beta-As2Te3 [R-3m] by r²SCAN+rVV10 -> bulk modulus 34 GPa [measured: bulk modulus = 37 GPa (295 K, synchrotron powder XRD in a diamond anvil cell)]
Al4GaCuSe8 [#111] by r2SCAN -> bulk modulus 45 GPa
Tc3N [P-3m1] by r2SCAN -> bulk modulus 348 GPa
Nd6Sr21O26 [#139] by r2SCAN -> bulk modulus 97 GPa
PtBa3S2 [#139] by r2SCAN -> bulk modulus 43 GPa
Sc2NF3 [R-3m] by r2SCAN -> bulk modulus 147 GPa
GaInZnAs2S [#8] by r2SCAN -> bulk modulus 66 GPa
CuTaWSe4 [Pmn21] by r2SCAN -> bulk modulus 83 GPa
MoVScLuC4 [#187] by PBEsol -> bulk modulus 229 GPa
Zn3Hg3Cs4Ge2Se12 [#15] by r2SCAN -> bulk modulus 27 GPa
Ni6O7 [#2] by r²SCAN+U -> bulk modulus 177 GPa
Al4Co2O9 [#165] by r2SCAN -> bulk modulus 261 GPa
chromium(III) vanadate (CrVO4) [#9] by r²SCAN+U -> bulk modulus 145 GPa [measured: CrVO4 (orthorhombic CrVO4-type (phase III), Cmcm): bulk modulus = 63 GPa (300 K, high-pressure powder XRD)]
Sc4As3Te [#65] by r2SCAN -> bulk modulus 86 GPa
Ir3ScB [#221] by r²SCAN+rVV10 -> bulk modulus 264 GPa
ZnCuSc2 [#225] by r²SCAN+rVV10 -> bulk modulus 91 GPa
Cu6SnO3 [R-3] by r2SCAN -> bulk modulus 132 GPa
Cu2CaNaH6 [#123] by r2SCAN -> bulk modulus 75 GPa
ZnPt3O6 [Cmmm] by r2SCAN -> bulk modulus 221 GPa
Al2S3 [Cc] by r2SCAN -> bulk modulus 36 GPa
calcium iridate (CaIrO3) [#62] by r2SCAN -> bulk modulus 194 GPa [measured: bulk modulus = 198 GPa (single crystal, single-crystal compression to 8 GPa)]
Sc2Lu3Ge3 [#193] by r2SCAN -> bulk modulus 87 GPa
MgNa3P [#129] by r2SCAN -> bulk modulus 16 GPa
RuVLiSi [#129] by r2SCAN -> bulk modulus 123 GPa